Computed values

Crystal, Space group, System, Theory, Remark, Result, measured
NaNdFeWO6, P2_1, -, HSE, 4f levels left out, calculated VBM–CBM gap 1.8 eV, -
ZrVO4, P2/c, -, r²SCAN, -, largest atom-resolved magnetic moment 0.75 μ_B; saturation magnetization 0.00 T; FM stabilisation energy against the most favourable competing order -1 meV per magnetic atom, -
ScTi2N3, I4/mmm, -, r²SCAN, -, atomic volume 10 Å³ per atom, -
tetragonal germanium dioxide, -, -, "AMSET without the carriers' screening of phonons (r²SCAN's bands fitted to HSE06's, with spin-orbit coupling)", -, "AMSET hole drift mobility at T = 900 K 2 cm²/(V s); p-type PF_max (AMSET, 900 K) 2.4 μW/(cm K²); Seebeck coefficient calculated with AMSET at 900 K and a hole concentration of 10¹⁹ cm⁻³ 443 μV K⁻¹; maximum p-type thermoelectric figure of merit at 900 K (assumed κ_L) 0.18; AMSET-calculated p-type mobility at 900 K along the axis with the second-highest mobility 2 cm²/(V s); hole POP scattering rate at 900 K (undoped crystal) 614.5 per ps", -
LiNi2O4, Imma, -, Boltzmann equation in the hybrid HSE06, -, relative weight of the Wigner coherence term in κ_lat at 300 K (BTE with the HSE06 hybrid functional) 1.20 %; mode-averaged phonon linewidth normalized by frequency at 300 K with the HSE06 hybrid functional 0.6 %, -
tin diselenide, I-42d, -, r²SCAN, -, magnetic moment 0.0 μ_B/atom, -
Ba2MoO4, I4/mmm, -, r²SCAN, -, density 6.57 g/cm³; energy relative to the most stable decomposition products -9 meV atom⁻¹; atomisation energy per atom 5.71 eV/atom; total density of states (TDOS) at E_F 0.19 per eV per atom, -
Bi4InSe7, P-3m1, -, r²SCAN+rVV10, -, atomic volume 28 Å³ per atom, -
Sr4SnN4, P2_1/c, temperature: 300, Boltzmann equation in the hybrid HSE06, -, average lattice thermal conductivity at 300 K from the Boltzmann transport equation (HSE06) 2.28 W/(m K); lowest principal lattice thermal conductivity κ_lat at T = 300 K with the HSE06 hybrid functional 2.15 W/(m K); HSE06 Boltzmann-transport lattice thermal conductivity anisotropy (highest/lowest direction) at 300 K 1.17; HSE06-BTE average phonon linewidth normalized by frequency at 300 K 2.63 %; relative weight of the Wigner coherence term in κ_lat at 300 K (BTE with the HSE06 hybrid functional) 17.41 %, -
Ti2NbSnN, Cmcm, -, r²SCAN, -, "ρ_el-ph (T = 300 K, lowest-resistivity direction) 41.69 μΩ cm", -
BaTe3O7, P21/c, -, r²SCAN, -, ΔH_f -1.6 eV/atom, -
Sc4PtCd, F-43m, -, r²SCAN, -, ΔH_f -0.6 eV/atom, -
Mg2HgZnTe4, I-42m, -, r²SCAN+rVV10, -, magnetic moment 0.0 μ_B/atom, -
Li2PbGeS4, I-42m, -, "Meep, on r²SCAN+rVV10 with the gap of HSE06", -, extinction ratio of the wire grid at 193 nm 37.3 dB; transmission of the wire grid at 193 nm 26 %, -
Ru7Ge, Cmmm, -, "r²SCAN, with independent particles", -, film k at 248 nm 3.29; real part of the film's complex refractive index at 248 nm 1.29, -
YMgAg, P-62m, -, r²SCAN, -, density 5.21 g/cm³; energy relative to the most stable decomposition products -23 meV atom⁻¹; atomisation energy per atom 3.19 eV/atom; total density of states (TDOS) at E_F 0.81 per eV per atom, -
BiIrS, P213, -, "derived from AMSET without the carriers' screening of phonons (r²SCAN's bands fitted to HSE06's, with spin-orbit coupling), and from the phonons' Boltzmann equation (r²SCAN+rVV10)", -, peak n-type ZT at 600 K with the lattice thermal conductivity scaled from 300 K 0.37, -
ScNb4C4, I4/m, -, r²SCAN, -, magnetic moment 0.0 μ_B/atom, -
Al6C3N2, R-3m, -, r²SCAN+rVV10, -, atomic volume 11 Å³ per atom, volume 11.08 Å³/atom (diffraction)
YVO3, Pnma, "double counting: following, kelvin: 600", "r²SCAN+DMFT at 600 K, paramagnetic", -, largest long-lived local moment of the paramagnet along a single axis from dynamical mean-field theory 1.91 μ_B, -
TiNb5C5, C2/m, -, linear response in PBEsol, -, λ_e-ph 0.40, -
Al4SiC4 (20-21), P6_3mc, -, r²SCAN, may be polar, surface energy σ 2.1 J/m², -
La2InTe, Cmcm, -, first-order quasi-harmonic phonons in HSE06 (with r²SCAN's k-mesh correction), -, mean atomic volume at 300 K from the HSE06 hybrid functional with lattice vibrations included 33.85 Å³ per atom; absolute ratio of negative- to positive-Grüneisen mode contributions to thermal expansion at 300 K (HSE06) 0.00 %, -
Bi17W3O34, P1, -, derived from Berry phases for the Born charges (r²SCAN+U), -, largest principal component of the Born dynamical charge on tungsten 8.39 e, -